We ran HSE06@PBE on AlInN2 (space group Pmc21) (same cell size and shape as GaAlN2) and found that its calculated E_gap is 3.4 eV. In the lab, Al0.5In0.5N (alloy, wurtzite, P63mc) shows an optical gap of 2.56 eV (film, sputtered on sapphire, degenerate n-type 10^20-10^21 cm-3, Burstein-Moss shifted).
When wurtzite SZn (space group P63mc) (under 10 GPa) is calculated with GW (G₀W₀@PBE), the calculated E_gap is 3.9 eV. In the lab, SZn (2H, P63mc) at ambient pressure shows a band gap of 3.91 eV (2 K, gap at Gamma).
When Ga3NP2 (space group P3m1) is calculated with HSE06, the calculated E_gap is 0.0 eV.
We ran HSEsol on C2SiTi (space group P-4m2) (-2.4% (110) biaxial strain) (remark: doubtful: the step to a band edge, which was taken from another method's bands, may not hold here) and found that its calculated E_gap is 1.6 eV.
We ran PBEsol on alpha-C2La (+2% [110] uniaxial strain, lateral dimensions fixed) and found that its calculated E_gap is 0.0 eV. In experiments on unstrained C2La (I4/mmm), the band gap is 0 eV (a metal, no gap).
When TiPtSi (space group F-43m) is calculated with GW (G₀W₀@PBE), the calculated E_gap is 1.3 eV.
When ITl (space group Cmcm) is calculated with GLLB-SC, the calculated E_gap is 3.6 eV. Experiment gives it a band gap of 2.8 eV.
When face-centered cubic Au (+2% (001) biaxial strain) is calculated with r2SCAN, the calculated E_gap is 0.0 eV. Experiment gives unstrained Au (Fm-3m) a band gap of 0 eV (a metal, no gap).